{"compound": "Cu3Ga", "space_group": "P63/mmc", "system": "neutral H interstitial, 24-atom cell, Ga-rich", "method": "r²SCAN", "remark": "doubtful: it includes the strain energy of another functional's geometry", "formation energy [eV]": 0.80}
{"compound": "MgPtHgSi", "space_group": "P63mc", "system": "Zn substituting for Hg, 1 in 8", "method": "GGA-PBE", "substitution energy [eV]": -0.72}
{"compound": "yuanjiangite (AuSn)", "method": "GGA-PBE", "density of states within about 0.2 eV of the Fermi level [states/eV per atom]": 0.317, "mean Fermi velocity [10⁵ m/s]": 11.43}
{"compound": "ZnSe", "system": "(110) film, about 10 Å thick, with S for the outermost Se", "method": "PBE+D3", "calculated smallest direct gap [eV]": 1.945}
{"compound": "tetragonal VCoNiSi6", "space_group": "I4mm, No. 107", "method": "GGA-PBE", "formation energy [eV per atom]": -0.31}
{"compound": "orthorhombic MgCoGeO4", "space_group": "Imma, No. 74", "system": "neutral Ge vacancy, supercell of 28 atoms", "method": "GGA-PBEsol", "net spin moment of the cell [μB]": 0.000, "largest spin moment on one atom [μB]": 2.597}
{"compound": "In", "space_group": "I4/mmm", "measured": "plasma energy 10.9 eV (unrestricted Drude plus two-Lorentz fit)", "method": "r²SCAN", "density of states within about 0.4 eV of the Fermi level [states/eV per atom]": 0.402, "Drude plasma energy (mean over directions) [eV]": 11.24, "Drude plasma energy (in the basal plane) [eV]": 11.49, "Drude plasma energy (along c) [eV]": 10.73, "resistivity times mean free path, ρλ (mean over directions) [10⁻¹⁶ Ω m²]": 6.617, "resistivity times mean free path, ρλ (in the basal plane) [10⁻¹⁶ Ω m²]": 6.346}
{"compound": "orthorhombic TiNbGe4", "space_group": "F222, No. 22", "system": "neutral Nb vacancy, 36-atom cell, μi = μi(pure element)", "method": "GGA-PBEsol", "formation energy [eV]": 2.70}
{"compound": "Sc2TiSiO7", "space_group": "Cm", "method": "PW91", "remark": "doubtful: it includes the strain energy of another functional's geometry", "formation energy [eV per atom]": -3.31}
{"compound": "trigonal MoSi2C3", "space_group": "P3m1, No. 156", "method": "rev-vdW-DF2", "density of states within about 0.4 eV of the Fermi level [states/eV per atom]": 0.274}
{"compound": "BaPbZrSnO6", "space_group": "Pmm2", "method": "GGA-PBE", "remark": "doubtful: it includes the strain energy of another functional's geometry", "formation energy [eV per atom]": -2.27}
{"compound": "SnPb3O4", "space_group": "I4mm", "method": "rVV10", "lattice constant a [Å]": 5.693, "lattice constant c [Å]": 10.00}
{"compound": "monoclinic Sn3SSe5", "space_group": "Cm, No. 8", "system": "two-dimensional structure, 1 ML", "method": "r²SCAN+D3(BJ)", "hole mass (harmonic mean over directions) [m_e]": 0.404}
{"compound": "tetragonal Ga3As2N", "space_group": "I-4m2, No. 119", "method": "MACE-MPA-0 (machine-learned potential)", "remark": "doubtful: the cell and its end members may not have kept one structure", "energy of mixing from GaN and GaAs in the F-43m structure [meV/atom]": 230.1}
{"compound": "rock-salt ScS", "system": "(110) facet, 10.9 Å thick film", "method": "GGA-PBE", "density of states within about 0.2 eV of the Fermi level [states/eV per atom]": 0.478}
{"compound": "zinc-blende GeC", "space_group": "F-43m, No. 216", "method": "GGA-PBE", "energy of mixing from C and Ge in the Fd-3m structure [meV/atom]": 371.8}